{"compound": "InCuSeS", "space_group": "Pm, No. 6", "system": "(2,2) superlattice", "method": "B1WC", "theoretical Eg [eV]": 0.81, "experiment": "InCuSeS (alloy, I-42d): band gap 1.2 eV"}
{"compound": "CoIr₃", "space_group": "I4/mmm, No. 139", "method": "DFT-PBEsol", "ΔHf [eV atom⁻¹]": 0.01}
{"compound": "CsScCdS3", "space_group": "Cmcm", "method": "DFT-HSE06", "theoretical Eg [eV]": 3.18}
{"compound": "mercuric cyanamide", "space_group": "R3̄m, No. 166", "method": "DFT-r2SCAN", "theoretical Eg [eV]": 1.01}
{"compound": "TiGeO₄", "space_group": "P2₁, No. 4", "system": "(4,4) superlattice", "method": "DFT-PBEsol", "volume [A^3/atom]": 17.7}
{"compound": "Y₂La₂PTeSe₂", "space_group": "Pm, No. 6", "system": "(1,1) superlattice", "method": "BEEF-vdW", "mean density of states in a window of roughly ±0.4 eV centred on EF [states/eV per atom]": 0.494}
{"compound": "AlB2-type ZrB2", "space_group": "P6/mmm", "method": "DFT (LDA)", "ΔHf [eV atom⁻¹]": -1.14, "experiment": "formation enthalpy -78 kcal/mol (single crystal, 298.15 K)"}
{"compound": "Ti4ZnGaN2", "space_group": "P-6m2", "system": "1 + 1 superlattice", "method": "SOGGA", "theoretical Eg [eV]": 0.00}
{"compound": "YScC3N6", "space_group": "Cm", "system": "1 + 1 superlattice", "method": "DFT-HSE06", "median optical transition energy [eV]": 7.838}
{"compound": "TaNiPt", "space_group": "Amm2", "system": "1 + 1 superlattice", "method": "DFT-r2SCAN", "average nearest-neighbor distance around Ni (CN = 12) [Å]": 2.769}
{"compound": "NiZn3", "space_group": "I4/mmm", "method": "DFT-r2SCAN", "mean density of states in a window of roughly ±0.4 eV centred on EF [states/eV per atom]": 0.284}
{"compound": "LaYIr2As2", "space_group": "Imm2", "system": "1 + 1 superlattice", "method": "PET-MAD-S 1.6 (machine-learned potential)", "isotropic shear modulus μ (Hill approximation) [GPa]": 28.03, "Hill-averaged Young's modulus [GPa]": 78.29, "highest zone-center phonon frequency of the computed cell [cm⁻¹]": 266.7, "Poisson's ratio (Voigt–Reuss–Hill average)": 0.397, "longitudinal wave speed cL in a polycrystal [km s⁻¹]": 4.052, "aggregate shear-wave velocity VS [km s⁻¹]": 1.678}